Simulation summary

crystal, space group, case, theory, remark, result, lab value
hexagonal PdGe, P6_3/mmc, started as wurtzite, PET-OMat-S (machine-learned potential), -, ΔH_f -0.1 eV per atom, -
monoclinic SiC, Cm, -, GW (G₀W₀@PBE), -, computed E_g 2.9 eV, SiC (3C): band gap 2.3 eV (indirect; same value listed for 0 K and room temperature)
Au2PdSn3, R-3c, -, GGA-PBEsol, without LO-TO splitting, highest optical phonon frequency at Γ 181 cm⁻¹, -
tetragonal NiCoB2, I-4m2, -, PET-OMat-S (machine-learned potential), -, ΔH_f -0.3 eV per atom, -
orthorhombic RuNi3Si8, Cmmm, -, r²SCAN, -, mean atomic volume 13 Å^3/atom, -
orthorhombic Sr2LaNbO6, Pmm2, -1.5% biaxial strain in the (001) plane, GGA-PBEsol, doubtful, harmonic average of the effective mass of holes over crystal directions 2.603 m₀, -
cubic perovskite LaAlO3, -, -, GGA-PBEsol, doubtful, harmonic average of the effective mass of holes over crystal directions 0.883 m₀, -
monoclinic CdMnSe2, Pm, +1% biaxial strain in the (100) plane, GGA-PBEsol, -, maximum local spin moment 4.049 Bohr magnetons; strain energy 1.224 meV atom⁻¹; ⟨σ_∥⟩ (tension positive) 0.822 GPa, -
B2 YZn, Pm-3m, -, GGA-PBE, -, electronic density of states near the Fermi level (within about 0.2 eV) 1.129 states/eV per atom; Fermi velocity averaged over the Fermi surface 3.041 10⁵ m/s; G_Hill 33.20 GPa; Hill-averaged Young's modulus 84.26 GPa; elastic stiffness coefficient c11 90.28 GPa; elastic stiffness coefficient c12 45.99 GPa, "C11 94 GPa, C12 46.5 GPa (single crystal, single-crystal measurement)"
cubic CsCdCl3, Pm-3m, -3% biaxial strain in the (001) plane, GGA-PBEsol, -, computed minimum direct energy gap 2.414 eV, unstrained CsCdCl3 (P63/mmc): optical gap 4.75 eV (optical absorption)
Sr2CdFeO4, I4/mmm, "-2.4% biaxial strain in the (100) plane, other dimensions held", GGA-PBEsol, -, nearest-neighbor distance averaged over all atoms 2.085 Å; min. Cd–1NN distance 2.201 Å; longest Cd bond length in the first coordination shell 2.201 Å, -
HfTaSSe3, -, "isolated sheet, +1.6% biaxial strain in its plane", r²SCAN, -, computed E_g 0.0 eV, -
monoclinic GeSi2O6, C2, -1.5% biaxial strain in the (100) plane, GGA-PBE, -, strain energy 1.898 meV atom⁻¹; ⟨σ_∥⟩ (tension positive) -1.315 GPa, -
monoclinic ordered W0.5Mo0.5Te2, Cm, at 3 GPa, PBE+D3(BJ), -, a-axis lattice constant 13.46 Å; b lattice parameter 3.466 Å; unit-cell edge length c 6.005 Å; ρ_calc 9.470 g/cc; nearest-neighbor distance averaged over all atoms 2.702 Å; min. Te–1NN distance 2.700 Å, -
rhombohedral ScAlO3, R32, +1.2% uniaxial strain along [0001], optB88-vdW, -, computed E_g 4.4 eV, -
tetragonal ordered Ge0.75Si0.25, P-4m2, -2% biaxial strain in the (100) plane, GGA-PBEsol, without LO-TO splitting, highest optical phonon frequency at Γ 410 cm⁻¹, -
trigonal FeMoPAs, P3m1, -, GGA-PBE, -, density of states at the Fermi level 0.654 states/eV per atom; Fermi velocity averaged over the Fermi surface 2.822 10⁵ m/s, -
rhombohedral In2NBr, R3m, -, PET-OMAD-S+D3(BJ) (machine-learned potential), -, ΔH_f -0.1 eV per atom, -
MoTe2, -, "isolated sheet, -0.8% uniaxial strain in its plane, at right angles to a shortest lattice vector", r²SCAN, -, ionization energy 5.1 eV, -
rhombohedral GaAlAsSb, R3m, +1% biaxial strain in the (10-10) plane, GGA-PBEsol, -, strain energy 1.859 meV atom⁻¹; ⟨σ_∥⟩ (tension positive) 1.213 GPa, -
HfTa2NbC4, R3m, -, r2SCAN+rVV10, doubtful: it includes the strain energy of another functional's geometry, ΔH_f -0.8 eV per atom, -
MnFe2Ni9, Cmmm, -, PET-OMat-S (machine-learned potential), -, ΔH_f -0.1 eV per atom, -
monoclinic ordered Si2.5Ge0.5N4, Pm, +3% biaxial strain in the (001) plane, r²SCAN, doubtful, strain energy 26.62 meV atom⁻¹, -
tetragonal SrHfO3, I4/mcm, -, GGA-PBE, -, ρ_calc 7.457 g/cc; nearest-neighbor distance averaged over all atoms 2.199 Å; a-axis lattice constant 5.789 Å; unit-cell edge length c 8.350 Å; mean distance between the hafnium site and the 6 closest atoms 2.093 Å, SrHfO3 (perovskite): density 7.74 g/cm³ (from unit-cell volume)
NiAs-type BeTe, P63/mmc, -, PET-OMAD-S (machine-learned potential), -, E − E_WZ 405.9 meV atom⁻¹, -
h-BN, P63/mmc, -1% uniaxial strain along [11-20], rev-vdW-DF2, doubtful, harmonic average of the effective mass of holes over crystal directions 0.938 m₀, -
tetragonal LaTiAl2O6, I-42m, at 1.5 GPa, SCAN, -, computed E_g 0.6 eV, -
rhombohedral PbZnSiS4, R3m, -0.5% biaxial strain in the (0001) plane, GGA-PBEsol, -, electronic density of states near the Fermi level (within about 0.2 eV) 0.245 states/eV per atom, -
cubic LiCaIn2, F-43m, -, GGA-PBEsol, -, ΔH_f -0.3 eV per atom, -
PdRuFe4, Cmme, -, GGA-PBE, -, electronic density of states near the Fermi level (within about 0.4 eV) 0.983 states/eV per atom; DOS spin polarization near E_F -15.41 %; maximum local spin moment 2.741 Bohr magnetons, -
triclinic RbCdGeAs2, P-1, -3.6% uniaxial strain along [100], PET-MAD-S 1.6 (machine-learned potential), -, "strain energy 3.603 meV atom⁻¹; σ (uniaxial, tension positive) -1.158 GPa", -
hexagonal AuSn, P6_3/mmc, on the lattice of PtSn, GGA-PBEsol, -, lowest zone-center optical phonon frequency (negative if imaginary) 77.66 cm⁻¹, -